Within r2SCAN+rVV10, hexagonal SrCuAs (space group P63/mmc, hexagonal) is found to have a ΔEf of -0.9 eV per atom. SrBi2O6 (space group P-31m) (at 3 GPa) was studied in DFT-r2SCAN, where its V/N equals 15 Å³ per atom. In experiments on SrBi2O6 (P-31m) at ambient pressure, the volume is 15.77 Å³/atom (diffraction). cubic ordered Zr0.75Ti0.25O2 (space group P-43m, cubic) ((001) plane strained biaxially by -0.8%) was studied in AM05, where its strain-induced change in total energy equals 2.053 meV atom⁻¹ and its average of the two in-plane principal stresses (tension taken as positive) equals -3.507 GPa. Within HSE06+D3(BJ), triclinic TlIn3H4Te4 (space group P1, triclinic) (remark: without LO-TO splitting) is found to have a highest Γ-point phonon frequency of 4233 cm-1. trigonal CdZnSSe (space group P3m1, trigonal) ((0001) plane strained biaxially by -2.4%) was studied in DFT-HSE06, where its calculated Eg (direct) equals 2.137 eV, its strain-induced change in total energy equals 9.883 meV atom⁻¹ and its average of the two in-plane principal stresses (tension taken as positive) equals -2.775 GPa. When Cd0.5Zn0.5S0.5Se0.5 (wurtzite, P63mc) is measured, the band gap is 2.43 eV (film, 300 K, optical transmission). Within DFT (LDA), tetragonal Hf2ZrPt (space group P4/mmm, tetragonal) is found to have a ΔEf of -0.6 eV per atom. Within DFT-PBEsol, tetragonal Mg5CdZn2O8 (space group P4/mmm, tetragonal) is found to have a ΔEf of -2.2 eV per atom. CsNa2Bi (space group Pmmn) (at 3 GPa) was studied in DFT-HSE06, where its calculated Eg (direct) equals 1.058 eV. rhombohedral ordered InP0.5Sb0.5 (space group R3m, rhombohedral) was studied in MACE-MPA-0 (machine-learned potential), where its ΔEf equals -0.1 eV per atom. orthorhombic BaPb3S4 (space group Cmmm, orthorhombic) (-1.6% strain applied along the [010] axis) was studied in DFT-r2SCAN, where its V/N equals 28 Å³ per atom. monoclinic HfTi2PtS8 (space group C2/m, monoclinic) was studied in DFT-r2SCAN, where its calculated Eg (direct) equals 0.524 eV. tetragonal Mg3Co2Ga (space group P4/mmm, tetragonal) was studied in DFT-HSE06 (remark: doubtful: it relaxed to a cell whose proportions differ from the given one's by over 8%), where its net spin moment equals 0.6 μB/atom. Within DFT-HSE06, tetragonal NaAgAl2S4 (space group I-4, tetragonal) (+2% biaxial (001) strain at constant perpendicular cell length) is found to have a lowest zone-center optical phonon frequency (negative if imaginary) of 57.71 cm-1. Within PET-OMAD-S (machine-learned potential), orthorhombic Sr3SiO (space group Imma, orthorhombic) (remark: without LO-TO splitting) is found to have a highest Γ-point phonon frequency of 357 cm-1. Within PET-MAD-S 1.6 (machine-learned potential), MgCdZn2 (space group I4/mmm) is found to have a G_VRH of 13.71 GPa, an aggregate Young's modulus Y (VRH) of 38.27 GPa, an elastic modulus C11 of 95.91 GPa, an elastic modulus C12 of 43.24 GPa, an elastic modulus C13 of 52.87 GPa and an elastic modulus C33 of 67.15 GPa. CsRbCa2Bi2 (space group P4mm) was studied in r2SCAN+SOC, where its calculated electronic band gap equals 1.1 eV.